LDA predicts that ZnTi3N (space group Cmcm, No. 63) (compare: mixture) has a volume in LDA of 12.85 Å³ per atom and a formation energy in LDA of -1.086 eV per atom.
LDA predicts that Ca2Ir2O7 (space group Fd-3m) (compare: mixture) has a volume in LDA of 11.55 Å³ per atom, a formation energy in LDA of -1.994 eV per atom and a largest moment on an atom in LDA of 0.11 μB.
LDA predicts that Sc2Ni12P7 (space group P-6) (compare: mixture) has a volume in LDA of 11.26 Å³ per atom and a formation energy in LDA of -0.885 eV per atom. In experiments on Sc2Ni12P7 (P-6), the volume is 12.03 Å³/atom (diffraction).
LDA predicts that Cu2MgO3 (space group Pmmn) (compare: mixture) has a volume in LDA of 9.54 Å³ per atom, a formation energy in LDA of -1.494 eV per atom and a largest moment on an atom in LDA of 0.24 μB. When it is measured, the volume is 9.94 Å³/atom (diffraction).
LDA gives Zr4Ir (space group I4/m) (compare: mixture) a volume in LDA of 19.52 Å³ per atom and a formation energy in LDA of -0.383 eV per atom.
LDA gives ZrSi2O6 (space group C2/c, No. 15) (compare: mixture) a volume in LDA of 12.53 Å³ per atom and a formation energy in LDA of -3.314 eV per atom.